Simulation summary

At the r2SCAN level, ordered AlP$_{0.5}$Sb$_{0.5}$ (#156) shows a Voigt–Reuss–Hill shear modulus of 38.79 GPa, a VRH-averaged elastic modulus E of 97.84 GPa, a C11 of 124.1 GPa, a C12 of 43.65 GPa and a C13 of 32.62 GPa.

According to MACE-MPA-0 (machine-learned potential), the Zr-Pd-In compound ZrPd$_2$In (#123) has a Voigt–Reuss–Hill shear modulus of 17.46 GPa, a VRH-averaged elastic modulus E of 48.71 GPa, a C11 of 104.8 GPa, a C12 of 101.8 GPa, a C13 of 58.39 GPa and a C33 of 80.92 GPa.

According to PET-MAD-S 1.6 (machine-learned potential), Ga3BNAs3 (Cm) has a Voigt–Reuss–Hill shear modulus of 50.78 GPa, a VRH-averaged elastic modulus E of 126.8 GPa, a polycrystalline Poisson's ratio ν (Hill average) of 0.248, a longitudinal sound speed in the polycrystalline material of 5.287 km/s, a transverse wave speed c$_T$ in a polycrystalline solid of 3.059 km/s and a Debye characteristic temperature from elastic data of 389.0 K.

According to PET-OMat-S (machine-learned potential), La$_4$TiPS$_2$ (#10) has a Voigt–Reuss–Hill shear modulus of 21.24 GPa, a VRH-averaged elastic modulus E of 57.08 GPa, a polycrystalline Poisson's ratio ν (Hill average) of 0.344, a longitudinal sound speed in the polycrystalline material of 4.097 km/s, a transverse wave speed c$_T$ in a polycrystalline solid of 1.999 km/s and a Debye characteristic temperature from elastic data of 222.1 K.

At the PET-OMat-S (machine-learned potential) level, Sr$_3$GeH$_2$ (#63) shows a Voigt–Reuss–Hill shear modulus of 18.68 GPa, a VRH-averaged elastic modulus E of 45.79 GPa, a polycrystalline Poisson's ratio ν (Hill average) of 0.226, a longitudinal sound speed in the polycrystalline material of 3.819 km/s, a transverse wave speed c$_T$ in a polycrystalline solid of 2.273 km/s and a Debye characteristic temperature from elastic data of 253.4 K.

At the SevenNet-l3i5 (machine-learned potential) level, Hf2Mn3Fe (R-3m) shows a Voigt–Reuss–Hill shear modulus of 32.23 GPa, a VRH-averaged elastic modulus E of 90.39 GPa, a C11 of 188.1 GPa, a C12 of 113.3 GPa, a C13 of 143.5 GPa and a C33 of 242.2 GPa.

At the LDA level, the potassium thallium indium antimonide K$_2$TlInSb$_2$ (#8) shows a Voigt–Reuss–Hill shear modulus of 7.41 GPa, a VRH-averaged elastic modulus E of 20.07 GPa, a polycrystalline Poisson's ratio ν (Hill average) of 0.355, a longitudinal sound speed in the polycrystalline material of 2.518 km/s, a transverse wave speed c$_T$ in a polycrystalline solid of 1.194 km/s and a Debye characteristic temperature from elastic data of 123.3 K.

According to PBEsol+D3(BJ), lithium hydride (#225) has a Voigt–Reuss–Hill shear modulus of 50.86 GPa, a VRH-averaged elastic modulus E of 108.6 GPa, a C11 of 109.9 GPa, a C12 of 7.85 GPa and a C44 of 50.75 GPa. In the lab, it shows a shear modulus of 36 GPa (isotropic average of measured elastic constants), a Young's modulus of 79.3 GPa (polycrystal, 298 K, 7Li isotope, Voigt average of single-crystal constants, ultrasound), a C11 of 63.6 GPa (single crystal, ultrasonic sound velocity), a C12 of 14.93 GPa (B1, single crystal, 298 K) and a C44 of 46.2 GPa (NaCl type, single crystal, 298 K, 7Li isotope, ultrasonic).

According to PBEsol, BaSnV2O8 (P-3m1) (on the lattice of BaTiV2O8) has a Voigt–Reuss–Hill shear modulus of 26.58 GPa, a VRH-averaged elastic modulus E of 72.79 GPa, a C11 of 149.3 GPa, a C12 of 89.09 GPa and a C13 of 59.66 GPa.

According to PET-MAD-S 1.6 (machine-learned potential), Mg2HgZn2Te5 (I-4m2) has a Voigt–Reuss–Hill shear modulus of 16.71 GPa, a VRH-averaged elastic modulus E of 44.05 GPa, a C11 of 66.97 GPa, a C12 of 19.55 GPa, a C13 of 33.28 GPa and a C33 of 56.54 GPa.

According to GAM, cadmium sulfide (#136) has a Voigt–Reuss–Hill shear modulus of 14.71 GPa, a VRH-averaged elastic modulus E of 39.77 GPa, a C11 of 57.12 GPa, a C12 of 34.01 GPa and a C13 of 36.45 GPa. Experimentally, CdS (P63mc) has a Young's modulus of 42 GPa. Experimentally, CdS (hexagonal, P63mc) has a shear modulus of 15 GPa (polycrystal, 293 K).

At the PET-OMat-S (machine-learned potential) level, the Lu-Ti-Ir compound LuTi$_2$Ir$_2$ (#139) shows a Voigt–Reuss–Hill shear modulus of 36.37 GPa, a VRH-averaged elastic modulus E of 100.9 GPa, a C11 of 186.4 GPa, a C12 of 126.7 GPa, a C13 of 124.2 GPa and a C33 of 218.7 GPa.

According to SevenNet-l3i5+D3(BJ) (machine-learned potential), HfSnSi2O8 (I-4m2) has a Voigt–Reuss–Hill shear modulus of 94.65 GPa, a VRH-averaged elastic modulus E of 247.2 GPa, a C11 of 395.4 GPa, a C12 of 65.42 GPa, a C13 of 143.8 GPa and a C33 of 426.9 GPa.

At the PBEsol level, CsAuBr2I (#139) shows a Voigt–Reuss–Hill shear modulus of 4.11 GPa, a VRH-averaged elastic modulus E of 11.28 GPa, a C11 of 29.72 GPa, a C12 of 15.28 GPa and a C13 of 2.26 GPa.

According to PET-OMat-S (machine-learned potential), W2AuSe4 (Fd-3m) has a Voigt–Reuss–Hill shear modulus of 11.55 GPa, a VRH-averaged elastic modulus E of 33.17 GPa, a C11 of 107.5 GPa, a C12 of 76.53 GPa, a C44 of 9.48 GPa and a polycrystalline Poisson's ratio ν (Hill average) of 0.436.

According to MACE-MPA-0 (machine-learned potential), V5RuGe2 (P-4m2) has a Voigt–Reuss–Hill shear modulus of 84.08 GPa, a VRH-averaged elastic modulus E of 218.2 GPa, a C11 of 307.0 GPa, a C12 of 127.5 GPa, a C13 of 109.2 GPa and a C33 of 314.2 GPa.

At the MACE-MPA-0 (machine-learned potential) level, MgIrRuNiC (#47) shows a Voigt–Reuss–Hill shear modulus of 84.97 GPa, a VRH-averaged elastic modulus E of 223.7 GPa, a polycrystalline Poisson's ratio ν (Hill average) of 0.316, a longitudinal sound speed in the polycrystalline material of 5.529 km/s, a transverse wave speed c$_T$ in a polycrystalline solid of 2.867 km/s and a Debye characteristic temperature from elastic data of 411.9 K.

At the PET-MAD-S 1.6 (machine-learned potential) level, the potassium vanadium nitride KVN$_2$ (#227) shows a Voigt–Reuss–Hill shear modulus of 35.53 GPa, a VRH-averaged elastic modulus E of 96.25 GPa, a C11 of 133.9 GPa, a C12 of 98.44 GPa, a C44 of 56.41 GPa and a polycrystalline Poisson's ratio ν (Hill average) of 0.354.

According to MACE-MPA-0 (machine-learned potential), LiAlSe2 (I-42d) has a Voigt–Reuss–Hill shear modulus of 18.28 GPa, a VRH-averaged elastic modulus E of 46.64 GPa, a C11 of 48.60 GPa, a C12 of 20.72 GPa, a C13 of 31.38 GPa and a C33 of 51.89 GPa.

At the PBEsol level, In$_5$BP$_3$Sb$_3$ (#156) shows a Voigt–Reuss–Hill shear modulus of 27.33 GPa, a VRH-averaged elastic modulus E of 70.69 GPa, a C11 of 94.81 GPa, a C12 of 35.88 GPa, a C13 of 33.16 GPa and a C33 of 121.7 GPa.

According to r2SCAN+D3(BJ), C$_{16}$H$_{22}$Br$_6$F$_2$As$_2$Sn (#2) has a Voigt–Reuss–Hill shear modulus of 3.14 GPa, a VRH-averaged elastic modulus E of 8.42 GPa and a polycrystalline Poisson's ratio ν (Hill average) of 0.342.

At the r2SCAN level, the silver zinc indium selenide AgZnInSe$_3$ (#8) shows a Voigt–Reuss–Hill shear modulus of 17.48 GPa, a VRH-averaged elastic modulus E of 47.43 GPa, a polycrystalline Poisson's ratio ν (Hill average) of 0.357, a longitudinal sound speed in the polycrystalline material of 3.759 km/s and a transverse wave speed c$_T$ in a polycrystalline solid of 1.772 km/s.

At the PET-OMat-S (machine-learned potential) level, the tungsten aluminum germanide WAlGe (#107) shows a Voigt–Reuss–Hill shear modulus of 79.25 GPa, a VRH-averaged elastic modulus E of 203.7 GPa, a C11 of 203.2 GPa, a C12 of 177.3 GPa, a C13 of 92.06 GPa and a C33 of 293.0 GPa.

At the LDA level, CIN (#160) shows a Voigt–Reuss–Hill shear modulus of 9.79 GPa, a VRH-averaged elastic modulus E of 24.67 GPa, a C11 of 12.98 GPa, a C12 of 5.01 GPa and a C13 of 2.12 GPa.

At the MACE-MPA-0 (machine-learned potential) level, YSeS (Cm) shows a Voigt–Reuss–Hill shear modulus of 19.69 GPa, a VRH-averaged elastic modulus E of 53.28 GPa, a polycrystalline Poisson's ratio ν (Hill average) of 0.353, a longitudinal sound speed in the polycrystalline material of 4.449 km/s, a transverse wave speed c$_T$ in a polycrystalline solid of 2.121 km/s and a Debye characteristic temperature from elastic data of 242.0 K.

At the PET-OMat-S+D3(BJ) (machine-learned potential) level, ZnGa2SSe3 (P1) shows a Voigt–Reuss–Hill shear modulus of 28.06 GPa, a VRH-averaged elastic modulus E of 69.48 GPa, a polycrystalline Poisson's ratio ν (Hill average) of 0.238, a longitudinal sound speed in the polycrystalline material of 4.083 km/s, a transverse wave speed c$_T$ in a polycrystalline solid of 2.394 km/s and a Debye characteristic temperature from elastic data of 278.1 K.

According to PET-MAD-S 1.6 (machine-learned potential), the barium silver antimonide Ba$_3$Ag$_2$Sb$_4$ (#12) has a Voigt–Reuss–Hill shear modulus of 17.78 GPa, a VRH-averaged elastic modulus E of 46.32 GPa, a polycrystalline Poisson's ratio ν (Hill average) of 0.303, a longitudinal sound speed in the polycrystalline material of 3.193 km/s, a transverse wave speed c$_T$ in a polycrystalline solid of 1.698 km/s and a Debye characteristic temperature from elastic data of 175.5 K.

At the BLYP level, ordered Mg$_{0.25}$Zn$_{0.75}$Se (#115) (on the lattice of CdZn3Se4) shows a Voigt–Reuss–Hill shear modulus of 21.86 GPa, a VRH-averaged elastic modulus E of 56.16 GPa, a C11 of 81.36 GPa, a C12 of 15.29 GPa and a C13 of 33.44 GPa.

According to EAM (force field), the Co-Pd-Pt compound Co$_3$Pd$_2$Pt$_3$ (#156) has a Voigt–Reuss–Hill shear modulus of 58.97 GPa, a VRH-averaged elastic modulus E of 162.4 GPa, a C11 of 333.7 GPa, a C12 of 209.9 GPa, a C13 of 159.7 GPa and a C33 of 277.9 GPa.

According to r2SCAN, the silver cadmium aluminum telluride AgCd$_2$AlTe$_4$ (#121) has a Voigt–Reuss–Hill shear modulus of 15.63 GPa, a VRH-averaged elastic modulus E of 41.90 GPa, a C11 of 57.16 GPa, a C12 of 36.39 GPa and a C13 of 37.54 GPa.

According to r2SCAN+D3(BJ), Sr$_2$TeCl$_2$ (#164) (on the lattice of Ca2TeCl2) has a Voigt–Reuss–Hill shear modulus of 21.77 GPa, a VRH-averaged elastic modulus E of 58.81 GPa, a C11 of 86.35 GPa, a C12 of 57.92 GPa and a C13 of 54.91 GPa.

At the PBEsol level, Zr$_6$N$_6$TeS$_2$ (#162) shows a Voigt–Reuss–Hill shear modulus of 80.25 GPa, a VRH-averaged elastic modulus E of 206.2 GPa, a C11 of 268.3 GPa, a C12 of 136.2 GPa and a C13 of 95.20 GPa.